3R-MoS2 (space group R3m, rhombohedral), +0.75% (0001) biaxial strain by PBE+D3(BJ) → unit-cell parameter a 3.176 angstrom, c-axis length 17.89 angstrom, density 5.104 g/cc, mean distance to the closest neighbouring atom 2.404 angstrom, smallest first-neighbour distance of sulfur 2.404 angstrom, longest S–X distance (X = first-shell neighbor) 2.405 angstrom [lab value: unstrained MoS2 (3R, R3m): a = 3.16, c = 18.33 Å, density = 5.0098 g/cm³ (single crystal)]
orthorhombic In2AlAsSb2 (space group F222, orthorhombic), +3% (001) biaxial strain by PET-OMat-S (machine-learned potential) → V/N 26.1 Å³ per atom
PdTe2, sheet, -2% biaxial strain in its plane by DFT (r2SCAN) → mean distance to the closest neighbouring atom 2.591 angstrom, geometric thickness (center to center of the outermost atoms) 1.825 angstrom, smallest first-neighbour distance of tellurium 2.591 angstrom, longest Te–X distance (X = first-shell neighbor) 2.768 angstrom
ferrite (Fe) by RPBE → bulk modulus 168 GPa [lab value: bulk modulus = 167 GPa (α (bcc), 300 K)]
monoclinic Sc4In3N7 (space group C2/m, monoclinic) by DFT-PBEsol → effective mass of electrons 0.52 m_e
orthorhombic In2GaAl4Sb7 (space group Imm2, orthorhombic) by LAK → effective mass of electrons 0.07 m_e
betaII-Li3VO4 by DFT-PBE (remark: doubtful) → effective mass of electrons 7.36 m_e
trigonal WMoC (space group P3m1, trigonal), -4.5% strain along the [1-100] axis, no transverse cell relaxation by DFT (LDA) → theoretical band gap E_g 0.00 eV
orthorhombic Sr2CuO3 (space group Immm, orthorhombic), uniaxial strain ε = +1.5% along [010] by SevenNet-0 (machine-learned potential) → V/N 15.0 Å³ per atom [lab value: unstrained Sr2CuO3 (Immm): volume = 14.54 Å³/atom (diffraction)]
ZrHfO4 (space group Pmmn) by HSE06@PBE → theoretical band gap E_g 6.23 eV
sphalerite ZnTe by HSE06@PBE → theoretical band gap E_g 1.92 eV [lab value: band gap = 2.26 eV]
monoclinic FeCo2NiB2 (space group Cm, monoclinic), shear strain of +3.6% between the [010] and [100] directions by DFT-PBEsol → mean distance to the closest neighbouring atom 2.084 angstrom, smallest first-neighbour distance of boron 2.067 angstrom, longest B–X distance (X = first-shell neighbor) 2.148 angstrom